First-principles data

Calculations on Cu<sub>i</sub> in ordered ZnTe<sub>0.5</sub>Se<sub>0.5</sub> [R3m] with r²SCAN+rVV10 (remark: may include the filling of a band) yield a single-atom copper binding energy in the host of -2.31 eV. With hybrid DFT (HSE06), we obtain for Sr<sub>6</sub>YGaB<sub>6</sub>O<sub>18</sub> [R-3] a calculated direct gap E<sub>g</sub>^dir of 6.53 eV, a calculated band gap with SOC of 6.46 eV, a mass density of 4.37 g cm⁻³ and a ΔE vs. competing phases of -1 meV atom⁻¹. Calculations on SnIn<sub>3</sub>Co<sub>4</sub> [R-3m] with DFT (r2SCAN) yield a mass density of 9.67 g cm⁻³, a ΔE vs. competing phases of 190 meV atom⁻¹, a cohesive energy per atom of 3.49 eV per atom and a total density of states (TDOS) at E<sub>F</sub> of 0.45 per eV per atom. Calculations on Magnéli phase purple tungsten oxide with DFT (r2SCAN) yield a shear modulus μ of 104 GPa and a Young's modulus E of 268 GPa. With r²SCAN+rVV10, we obtain for TlBiTe2 [R-3m] an elongation ratio of the Wulff shape of 1, a flatness of the Wulff construction of 1.2, a fractional area of the dominant set of symmetry-equivalent faces on the Wulff polyhedron of 41 %, an average surface energy of the equilibrium crystal shape of 0.37 J/m2, a formation energy at a particle size of 5 nm of -0.243 eV per atom and an equilibrium crystal shape (ECS) sphericity Ψ of 0.93. With DFT (r2SCAN), we obtain for the (01-13) surface plane of MnCl<sub>2</sub> (manganous chloride) [P-3m1] a surface energy σ of 0.15 J/m2. With r²SCAN+rVV10, we obtain for ordered CdGeAs<sub>1.5</sub>P<sub>0.5</sub> [C2] (elements: Cd and Ge) a lowest Cd–Ge antisite pair formation energy of 1.31 eV. Calculations on TiCu<sub>4</sub>Te<sub>4</sub> [P-43m] with DFT (r2SCAN) yield a shear modulus μ of 27 GPa and a Young's modulus E of 70 GPa. When Zn2SiO4 (willemite, R-3) is measured, the density is 4 g/cm³ (specific gravity of mineral). With DFT (r2SCAN), we obtain for Zn2SiO4 [I-42d] a mass density of 4.66 g cm⁻³, a ΔE vs. competing phases of 15 meV atom⁻¹ and a cohesive energy per atom of 4.93 eV per atom. With r²SCANh, we obtain for LiCu15Cd8Si8Se24S8 [P1] a calculated band gap with SOC of 1.62 eV, a mass density of 5.10 g cm⁻³ and a ΔE vs. competing phases of 5 meV atom⁻¹. With DFT (r2SCAN), we obtain for a (110)-oriented MgAs<sub>2</sub> surface [I4<sub>1</sub>22] (remark: perhaps lowered by a distortion) a surface energy σ of 0.94 J/m2. In experiments on Mn2AlB2 (Cmmm), the ordered moment is 0.71 μB (for Mn, 1.6 K, neutron powder diffraction). With DFT (r2SCAN), we obtain for MAB phase Mn2AlB2 [Cmmm] a maximum on-site magnetic moment of 2.39 μB, a saturation magnetic polarisation J<sub>s</sub> of 0.00 T, an abs(P(E<sub>F</sub>)) of 0.00 % and a ferromagnetic stabilization energy relative to the lowest competing magnetic order of -126 meV per magnetic atom. With DFT (r2SCAN), we obtain for Ti<sub>2</sub>PbO<sub>6</sub> [C2/m] a self-trapped hole level depth of 1.59 eV and an energy gain upon hole self-trapping of 0.37 eV. With hybrid DFT (HSE06), we obtain for PrBi7Ti6O24 [P1] (remark: 4f levels left out) a calculated energy gap of 3.78 eV. Calculations on Co<sub>7</sub>Ge<sub>8</sub>WTe<sub>8</sub> [P1] with hybrid DFT (HSE06) yield a calculated energy gap of 0.09 eV. With hybrid DFT (HSE06), we obtain for LuGaB<sub>2</sub>O<sub>6</sub> [R-3] a calculated direct gap E<sub>g</sub>^dir of 7.03 eV, a mass density of 6.07 g cm⁻³ and a ΔE vs. competing phases of 7 meV atom⁻¹. Experimentally, C2O2N2Br2 (P212121) has a volume of 18.27 Å³/atom (90 K, diffraction). Calculations on C<sub>2</sub>O<sub>2</sub>N<sub>2</sub>Br<sub>2</sub> [P2<sub>1</sub>2<sub>1</sub>2<sub>1</sub>] with r²SCAN+rVV10 yield a volume per atom of 17.9 Å3/atom. Calculations on GaCuZr [P6<sub>3</sub>/mmc] with DFT (r2SCAN) yield a mass density of 7.54 g cm⁻³, a ΔE vs. competing phases of 24 meV atom⁻¹, a cohesive energy per atom of 4.62 eV per atom and a total density of states (TDOS) at E<sub>F</sub> of 0.75 per eV per atom. With the Bethe-Salpeter equation (on r²SCAN's bands), we obtain for SnGe<sub>2</sub>O<sub>6</sub> [C2/c] (gap: HSE06) a Bethe-Salpeter binding energy E<sub>b</sub> of the first singlet exciton of 0.459 eV, a splitting between the lowest singlet and the lowest bright exciton of 136 meV, an energy spacing from the lowest singlet exciton (S<sub>1</sub>) to the first nondark one of 134 meV, a total oscillator strength per unit volume of the lowest-energy bright exciton of 0.27 per nm³ and an oscillator strength of the first bright exciton along its strongest polarization direction of 0.8 per nm³. With r²SCAN+rVV10, against HSE06's band edges, we obtain for S<sub>i</sub> in PdSiSe<sub>3</sub> [C2/m] a donor level below the CBM of 1.59 eV, an acceptor level above the VBM of 1.67 eV and an energy separation between the deepest defect level and the nearest band edge of 0.24 eV. Calculations on InAsTe<sub>3</sub> [P2<sub>1</sub>/m] with r²SCAN+rVV10 yield a formation energy per atom of -0.19 eV per atom. With DFT (r2SCAN), we obtain for the (010) surface of Zn2AlO2N [Pca21] a surface energy σ of 1.16 J/m2. Calculations on CrSrF<sub>4</sub> [I4/mcm] with HSE06 (on a learned potential's structures, which DFT didn't relax again where its forces were small, with any size correction from that potential's own relaxations, and in HSE06's lattice) (remark: here with no correction for the supercell's size) yield an E<sub>m</sub>(V_F) along the lowest-barrier path (HSE06) of 0.209 eV. With DFT (r2SCAN), we obtain for Ga<sub>2</sub>Cu<sub>3</sub>Sr [Cmcm] a mass density of 6.60 g cm⁻³, a ΔE vs. competing phases of 42 meV atom⁻¹, a cohesive energy per atom of 3.45 eV per atom and a total density of states (TDOS) at E<sub>F</sub> of 0.42 per eV per atom.